DFT results

AcOF [#129] was studied in HSE06, where its V/N equals 17.9 Å³/atom.
BrF [#36] was studied in r2SCAN+rVV10, where its V/N equals 22.4 Å³/atom.
KAu3S2 [#164] was studied in HSEsol, where its V/N equals 26.7 Å³/atom.
Within r2SCAN, Nb2NiB2H [#127] is found to have a V/N of 9.6 Å³/atom.
Ni3PbBiS2 [#166] was studied in r2SCAN, where its V/N equals 17.7 Å³/atom.
Within r2SCAN, Rb2Mg3SiAs4 [#21] is found to have a V/N of 27.2 Å³/atom.
PdCrO4 [Cmcm] was studied in r2SCAN+rVV10, where its V/N equals 13.3 Å³/atom.
Within r2SCAN, LiBiO2 [#111] is found to have a V/N of 14.5 Å³/atom. When LiBiO2 (Ibam) is measured, the volume is 14.51 Å³/atom (diffraction).
Sr2CoInO5 [Ima2] was studied in r2SCAN, where its V/N equals 13.6 Å³/atom.
Sm2BeB2O7 [P212121] was studied in HSE06, where its V/N equals 10.0 Å³/atom.
Within r2SCAN, Na2BeGeO4 [Pc] is found to have a V/N of 11.3 Å³/atom.
TaVN2 [#187] was studied in r2SCAN, where its V/N equals 9.7 Å³/atom.
LuSBr [#59] was studied in optB86b-vdW, where its V/N equals 27.6 Å³/atom.
Sr2ErRh2 [Immm] was studied in r2SCAN, where its V/N equals 26.5 Å³/atom.
Co3Fe9O16 [P2] was studied in r2SCAN+U, where its V/N equals 10.6 Å³/atom.
Within r2SCAN+U, LiMnFeO3 [#20] is found to have a V/N of 11.8 Å³/atom.
BaRuRhSb2 [#129] was studied in r2SCAN, where its V/N equals 25.0 Å³/atom.
Within PBE, TlErS2 [#166] is found to have a V/N of 26.1 Å³/atom. As measured, it has a volume of 25.43 Å³/atom (diffraction).
K2Ga3 [#139] was studied in r2SCAN, where its V/N equals 27.3 Å³/atom.
RbNbOCl4 [#75] was studied in r2SCAN, where its V/N equals 27.7 Å³/atom.
Within PBE, Cs2BaI4 [#227] is found to have a V/N of 67.2 Å³/atom.
Na2MgC4 [#119] was studied in r2SCAN, where its V/N equals 19.1 Å³/atom.
Tl2PbOF2 [#129] was studied in r2SCAN+rVV10, where its V/N equals 21.0 Å³/atom.
FeGe3O8 [#10] was studied in r2SCAN+U, where its V/N equals 9.6 Å³/atom.
Within r2SCAN+U, CsCoO2 [#5] is found to have a V/N of 18.9 Å³/atom.
CsLa2CuSe4 [#63] was studied in PBE, where its V/N equals 30.8 Å³/atom. Experiment gives it a volume of 29.83 Å³/atom (diffraction).
Cs2NaEuF6 [#225] was studied in r2SCAN, where its V/N equals 18.9 Å³/atom.
Within r2SCAN, LiMg2Cu3 [#65] is found to have a V/N of 14.3 Å³/atom.
Fe4PSe3 [#99] was studied in r2SCAN+rVV10, where its V/N equals 20.1 Å³/atom.
Within r2SCAN, Ba2AgO3Br [#63] is found to have a V/N of 23.0 Å³/atom.
LaHfSbO6 [P312] was studied in PBE, where its V/N equals 14.8 Å³/atom.
BiCu2O4 [#88] was studied in r2SCAN+rVV10, where its V/N equals 11.4 Å³/atom.